AlN (space group Fm-3m), -1.5% biaxial strain in the (110) plane; HSE; calculated minimum direct energy gap: 7.437 eV; vs experimental value: AlN (F-43m): smallest direct gap = 5.93 eV (film, spectroscopic ellipsometry)
In₃Ga₂AlN₆ (space group P3m1, No. 156), +3% uniaxial deformation along [11-20]; HSE06@PBE; calculated minimum direct energy gap: 1.093 eV
Mn₆InZnN₂ (space group P4/mmm, No. 123); SevenNet-0 (machine-learned potential); lowest optical-branch frequency at the BZ center (negative for an imaginary mode): 69.72 cm^-1
Zr₂TiN₃ (space group P2₁/m, No. 11), biaxial ε_∥ = +1%, (010) plane; GGA-PBEsol; unit-cell edge length a: 5.502 Å; b lattice parameter: 3.130 Å; lattice constant c: 7.776 Å; mass density: 6.755 g/cc; ⟨d_NN⟩: 2.199 Å; distance from titanium to the closest atom in its first coordination shell: 2.152 Å
LuAl3O6 (space group R3); GGA-PBEsol; volume per atom: 9.5 A^3/atom
ZrSn₃S₈ (space group R-3m, No. 166), -1% uniaxial deformation along [0001]; RPBE; hole eff. mass (directional harmonic avg.): 1.090 mₑ; strain energy: 0.548 meV atom⁻¹; uniaxial tensile stress (negative in compression): -0.692 GPa
Ba2TiSnO6 (space group P4/mmm), -3% biaxial strain in the (110) plane, other dimensions held; DFT-LDA; ⟨d_NN⟩: 2.106 Å; distance from titanium to the closest atom in its first coordination shell: 1.879 Å; longest Ti–X distance (X = first-shell neighbor): 1.987 Å
Al₆P₅As (space group P-4m2, No. 115), under 2 GPa; GGA-PBEsol (remark: without LO-TO splitting); highest phonon wavenumber at q = 0 (without LO–TO splitting): 483 cm^-1
Nb₆BiSb (space group Pm-3, No. 200); PET-MAD-S 1.6 (machine-learned potential); ΔE_f: -0.20 eV atom⁻¹
ordered Sc₀.₈₇₅Al₀.₁₂₅N (space group Cmmm, No. 65); DFT-LDA; ΔE_f: -2.19 eV atom⁻¹
Zn2SSe (space group P-4m2); CHGNet 0.3.0 (machine-learned potential); volume per atom: 21.8 A^3/atom
Ga₄TeSe₂S (space group P3m1, No. 156); PBE+D3(BJ); calculated energy band gap: 0.37 eV